Computed values

- orthorhombic Gd₂Pt (space group Pnma), hydrogen in an interstitial position: r2SCAN binding energy of one added H atom 0.60 eV, volume that one added H atom takes up 2.4 Å³, change of the cell's net moment with one H atom added -0.34 μB
- rhombohedral Ba₅Al₄Si₄H₆ (space group R3m): r2SCAN+rVV10 computed band gap 0.67 eV
- sulvanite-type Cu₃TaTe₄: r2SCAN+rVV10 net magnetic moment 0.00 μB per atom
- cubic LaIr₂ (space group Fd3̄m): PBE net magnetic moment 0.00 μB per atom
- tetragonal MgTiIr₂Sb₂ (space group I4̄2d): r2SCAN volume 19.7 Å³ per atom
- YMg₂ Laves phase: r2SCAN density 2.92 g/cm³, energy above competing phases -6 meV/atom, cohesive energy 2.62 eV/atom, states at Fermi level 0.90 per eV per atom
- Cu: the Cu(111) surface with 2 C and 3 O added, structure b21895: our DFT code (PBEsol) energy from the start -1.10 eV
- Ir(111)-supported Ir₃Sn with an applied strain of +1% at 100 °C: RPBE harmonic vibrations C-O stretch of atop CO 2025 cm⁻¹
- cubic CaThIr (space group F4̄3m): r2SCAN+rVV10 formation energy -0.45 eV per atom
- GaSb doped to 10^18.6 cm⁻³ with zinc, grown at 700 °C in 10^−1 bar of hydrogen with the anion chemical potential a fraction 1 of the way from the anion-poor to the anion-rich limit, and subsequently annealed at 450 °C: VASP (PBEsol with hybrid band edges) (remark: in holes, at the solubility limit) log10 of the doping limit per cm³ 20.49
- SrCdZnF6 (space group Cmc21), ion: Mn2+: a hybrid's calculation of manganese's light (HSE06 ΔSCF on r2SCAN+U's structure, scaled to measurement) energy of Mn²⁺'s emission 2.24 eV
- ZnGeF6 (space group R-3): r2SCAN computed least direct gap 5.52 eV